Calculated properties

r2SCAN+rVV10 predicts that Ra₂Ba₃Br₁₀ in Immm, orthorhombic has a calculated band gap of 5.0 eV.

PBE gives CaRe2Ru2B4 in P-4 a calculated band gap of 0.0 eV.

HSE06 gives LiNi₂FeO₄ in P2/c, monoclinic a calculated band gap of 3.2 eV.

r2SCAN+U gives BaMoO₃ in P4/mbm, tetragonal a calculated band gap of 1.0 eV.

HSE06 predicts that InPaF₆ in I4, tetragonal has a calculated band gap of 2.5 eV.

HSE06 gives SnICl in Pnma, orthorhombic a calculated band gap of 3.0 eV.

HSE06 gives high-temperature hexagonal barium aluminum oxide a calculated band gap of 5.6 eV. Experimentally, BaAl2O4 (P63) has a band gap of 5.8 eV (approximate).

r²SCAN gives LuCu₂ScS₄ in Pmc2₁, orthorhombic a calculated band gap of 1.5 eV.

HSE06 predicts that Ag2Se in R-3 has a calculated band gap of 2.5 eV. In the lab, Ag2Se (P212121) shows a band gap of 0.2 eV (polycrystal).

HSE06 gives YScSnI₂ in P2/m, monoclinic a calculated band gap of 0.2 eV.

HSE06 gives Hg₃F₂ in Cmce, orthorhombic a calculated band gap of 1.5 eV.

r²SCAN predicts that NiIrZnAl in R-3m has a calculated band gap of 0.0 eV.

r2SCAN+rVV10 predicts that Rb2Mn7Se8 in C2 has a calculated band gap of 1.9 eV.

HSE06 predicts that SrYAuTe₃ in Cmcm, orthorhombic has a calculated band gap of 1.2 eV.

HSE06 predicts that CsRbNiAs₂ in Cmcm, orthorhombic has a calculated band gap of 1.7 eV.

r²SCAN gives MnCrSbO₆ in P312, trigonal a calculated band gap of 1.3 eV.

HSE06 predicts that scheelite-type potassium tetraoxorhenate(VII) has a calculated band gap of 5.7 eV.

HSE06 gives TlCdO₂Cl in C2/m, monoclinic a calculated band gap of 1.6 eV.

HSE06 gives NaThReH₆ in F4̄3m, cubic a calculated band gap of 3.1 eV.

HSE06 predicts that Cs₂PdBr₅ in P4/mmm, tetragonal has a calculated band gap of 1.1 eV.

PBE gives NiAsP in Pmn2₁, orthorhombic a calculated band gap of 0.0 eV.

HSE06 predicts that ordered Cs₀.₅Rb₀.₅PaSe₃ in P4/mmm, tetragonal has a calculated band gap of 1.6 eV.

HSE06 gives ordered InSb₀.₂₅As₀.₇₅ in I4̄2m, tetragonal a calculated band gap of 0.2 eV.

r2SCAN+rVV10 gives ordered Cs₀.₅Na₀.₅LaO₂ in P2₁/m, monoclinic a calculated band gap of 3.6 eV.

r²SCAN predicts that FeCo₃ in Immm, orthorhombic has a calculated band gap of 0.0 eV.

HSE06 gives Rb2As2Te in P21 a calculated band gap of 1.7 eV.

PBE predicts that Sc₂Zn₃In in R3̄m, rhombohedral has a calculated band gap of 0.0 eV.

HSE06 gives WTeS in P63mc a calculated band gap of 1.1 eV.

HSE06 predicts that TaOCl2 in P6/mmm has a calculated band gap of 1.5 eV.

HSE06+D3 gives yttrium oxide iodide (YOI) in R3̄m, rhombohedral a calculated band gap of 3.1 eV.

HSE06 gives Cs₂AgF₅ in P4/mmm, tetragonal a calculated band gap of 0.0 eV.

HSE06 predicts that rhombohedral sodium azide has a calculated band gap of 5.5 eV.